Computed values

| compound | symmetry | expt. | method | result |
|---|---|---|---|---|
| UAsTe | P4/nmm | - | r²SCAN+rVV10 | occupied As 4p band centre relative to EF -2.82 eV; 5s orbital population per Te atom (occupied states) 1.6; occupied Te 5s band centre relative to EF -11.19 eV; 5p orbital population per Te atom (occupied states) 4.2; occupied Te 5p band centre relative to EF -2.89 eV |
| C16H16BClFeO3 | P-1 | - | r²SCAN+rVV10 | avg. Bader charge (Fe) 0.70 e; avg. Bader charge (H) 0.05 e; avg. Bader charge (B) 1.48 e; avg. Bader charge (C) 0.10 e; avg. Bader charge (O) -1.28 e; avg. Bader charge (Cl) -0.74 e |
| AuInCl4 | I-4 | - | HSE06 | calculated energy gap 2.97 eV |
| ScMgIr4Ga2 | P4/mmm | - | r2SCAN | Sc-3d N(EF) per eV per Sc atom 0.14; Ir-5d N(EF) per eV per Ir atom 0.19; Ga-4s N(EF) per eV per Ga atom 0.027; Ga-4p N(EF) per eV per Ga atom 0.10 |
| TiNi2Pd | P4/mmm | - | r2SCAN | Ti-3d N(EF) per eV per Ti atom 0.49; Ni-3d N(EF) per eV per Ni atom 0.099; Pd-4d N(EF) per eV per Pd atom 0.042 |
| La5C2I9 | P-1 | - | HSE06 | calculated energy gap 2.00 eV |
| PdAlSi | F-43m | - | r2SCAN | ΔEf -0.50 eV atom⁻¹ |
| NdNiSn | Pnma | - | r2SCAN | avg. Bader charge (Nd) 1.42 e; avg. Bader charge (Ni) -0.75 e; avg. Bader charge (Sn) -0.67 e |
| Sc4HfAu5 | P4/mmm | - | r2SCAN | mean-field transition temperature TMF 261 K; paramagnetic Curie temperature θp 261 K; magnon bandwidth 336 meV |
| Cr3NiRh4 | I4/mmm | - | r2SCAN | elastic constant C11 289 GPa; elastic constant C12 134 GPa; elastic constant C13 154 GPa; elastic constant C33 292 GPa; elastic constant C44 154 GPa; elastic constant C66 153 GPa |
| B2 AuZn | Pm-3m | bulk modulus 131.5 GPa (single crystal, from measured elastic constants) | r2SCAN | shear modulus of elasticity 22.6 GPa; E-modulus 64.2 GPa; Poisson ratio 0.42; calculated density 14 g/cm^3; bulk modulus (K) 137 GPa; universal anisotropy index A^U 9.6 |
| K2CoPt2O6 | C2/m | - | r²SCAN+U | ⟨V_Bader⟩(K) 18.0 Å³; ⟨V_Bader⟩(Co) 9.5 Å³; ⟨V_Bader⟩(Pt) 13.3 Å³; ⟨V_Bader⟩(O) 12.8 Å³ |